At the mBEEF level, Rh₄Sc₃Te₄Y in P4̄3m, cubic shows a volume of 20.8 Å³/atom. According to DFT (LDA), the IrSb₂ (010) surface in P2₁/c, monoclinic (t_film = 9.8 Å) has a work function of 4.86 eV. According to DFT (LDA), a Si atom occupying a Ga lattice site (SiGa) (next to 4 Sb) in Ga₃InP₂Sb₂ in P4̄m2, tetragonal (sublattice concentration 1/12) (remark: doubtful: it includes the strain energy of another functional's geometry) has a substitution energy of 1.11 eV. At the rev-vdW-DF2 level, a film with its surfaces parallel to the (101) planes of GaSiZr₄ (~8 Å thick, indexed on the ordered crystal's axes) shows a density of states within about 0.2 eV of the Fermi level of 0.937 states/eV per atom. At the r2SCAN-L level, L12 Rh₃Ta shows a density of states within about 0.4 eV of the Fermi level of 0.625 states/eV per atom. At the hybrid DFT (HSE06) level, the As₄B₅Sb (112̄0) surface in R3m, rhombohedral (t_film = 3.4 Å) shows an ionization energy of 5.81 eV. According to r2SCAN+D3(BJ), the F₆NaRb₂Rh (110) surface in Fm3̄m, cubic (t_film = 9.0 Å) has an ionization energy of 5.43 eV. At the N12 level, a neutral H interstitial in InGa2Al5N8 in C222 (32-atom cell, from the pure elements) shows a formation energy of 2.60 eV. According to DFT (r2SCAN), Co₂Fe₇ in P3̄m1, trigonal has a transverse speed of sound in a polycrystal of 3.488 km/s and an elastic Debye temperature of 513.3 K. At the DFT (r2SCAN) level, C₄NbTa₇ in P3m1, trigonal shows a lattice constant a of 3.114 Å and a lattice constant c of 19.77 Å. According to DFT (LDA), MoSc₂Si₂ in P4/mbm, tetragonal has a density of states within about 0.4 eV of the Fermi level of 0.647 states/eV per atom. According to DFT (PBEsol), a neutral Al vacancy (site 1 of 3) in In2Ga3Al3P8 in Pm (32-atom cell, from the pure elements) has a formation energy of 4.47 eV. According to SG4, the (100) surface of Hf4TiC5 in I4/m (3.6 Å film) (remark: doubtful) has a density of states within about 0.2 eV of the Fermi level of 0.265 states/eV per atom. At the hybrid DFT (HSE06) level, an In atom occupying a Ti lattice site (InTi) in anti-rutile dititanium nitride (sublattice concentration 1/16) shows a density of states within about 0.4 eV of the Fermi level of 0.370 states/eV per atom. According to hybrid DFT (HSE06), AsS₂Y₃ in P3̄m1, trigonal (remark: doubtful: it includes the strain energy of another functional's geometry) has a formation energy of -2.09 eV/atom. According to DFT (r2SCAN), Ba₂CuHgO₄ in P4/mmm, tetragonal has a lattice constant a of 3.887 Å and a lattice constant c of 9.656 Å. Experimentally, it has a = 3.878, c = 9.507 Å. According to optB88-vdW, B2 cobalt monosilicide has a density of states within about 0.4 eV of the Fermi level of 0.700 states/eV per atom, a spin polarisation near the Fermi level of -35.96 % and a largest spin moment on one atom of 0.493 μB. According to AM05, AuBaMg₂ in R3m, rhombohedral (remark: doubtful: it includes the strain energy of another functional's geometry) has a formation energy of -0.36 eV/atom. At the hybrid DFT (HSE06) level, the neutral P self-interstitial (Pᵢ) in As₄In₇N₂P in Imm2, orthorhombic (28-site supercell) shows a computed gap between filled and empty levels of 0.099 eV, a net spin moment of the cell of 1 μB and a largest spin moment on one atom of 0.142 μB. At the DFT (r2SCAN) level, the (100) surface of Hg2ZnSTe2 in I-4m2 (10.9 Å film) shows an ionization energy of 5.22 eV. According to PBEsol+SOC, a Cu atom occupying a Zn lattice site (CuZn) in BeS₂Zn in I4̄2d, tetragonal (sublattice concentration 1/8) has a largest spin moment on one atom of 0.301 μB and a largest orbital moment on one atom, in size of 0.038 μB. At the DFT (LDA) level, a neutral S vacancy defect (VS) (site 1 of 2) in CsS₂Sc in R3m, rhombohedral (28-site supercell) (remark: doubtful: the moment doesn't fit the electron count, so bands are partly filled on this k-mesh) shows a net spin moment of the cell of 0.899 μB and a largest spin moment on one atom of 0.172 μB. According to TASK, an In atom occupying a Mg lattice site (InMg) in AlMgPt₂ in I4/mmm, tetragonal (sublattice concentration 1/8) has a density of states within about 0.4 eV of the Fermi level of 0.293 states/eV per atom. At the DFT (r2SCAN) level, a neutral Sb-on-In antisite in In2Ga2Al3Sb7 in Imm2 (28-atom cell) shows a computed gap between filled and empty levels of 0.182 eV. At the DFT (PBEsol) level, a Hg atom occupying an In lattice site (HgIn) (next to 5 In and 6 Pd) in InPd in C2/m, monoclinic (sublattice concentration 1/15) shows a substitution energy of 0.62 eV. According to r2SCAN+rVV10, the neutral K self-interstitial (Kᵢ) in K₂Li₂O₄Pb in C2/m, monoclinic (27-atom supercell, referenced to the pure elements) has a formation energy of 1.87 eV. According to r2SCAN+rVV10, the CoGeV (100) surface in Pnma, orthorhombic (t_film = 8.9 Å) has a density of states within about 0.2 eV of the Fermi level of 0.553 states/eV per atom. According to hybrid DFT (HSE06), the bismuth sulfide (0001) surface in R3̄c, rhombohedral (t_film = 9.3 Å) has a computed band gap of 1.77 eV. In the lab, bulk Bi2S3 (Pnma) shows a band gap of 1.28 eV. At the DFT (r2SCAN) level, half-Heusler BiNiSc shows a lattice constant a of 6.210 Å, a density of 8.672 g/cm³, a mean distance to the nearest neighbour of 2.689 Å and a shortest distance between two atoms of 2.689 Å. As measured, it has a = 6.182 Å (powder XRD). According to r2SCAN+D4, the pyrite sodium superoxide (001) surface (t_film = 10.9 Å) has an ionization energy of 4.26 eV. At the hybrid DFT (HSE06) level, a neutral Mg vacancy in Mg2LaNi9 in R-3m (36-atom cell) shows a density of states within about 0.4 eV of the Fermi level of 0.329 states/eV per atom, a spin polarisation near the Fermi level of -25.77 %, a net spin moment of the cell of 10.18 μB and a largest spin moment on one atom of 0.707 μB. According to DFT (r2SCAN), a neutral Ag vacancy defect (VAg) in Ag₂F₇K₃ in Ccce, orthorhombic (24-atom supercell, referenced to the pure elements) has a formation energy of 2.43 eV.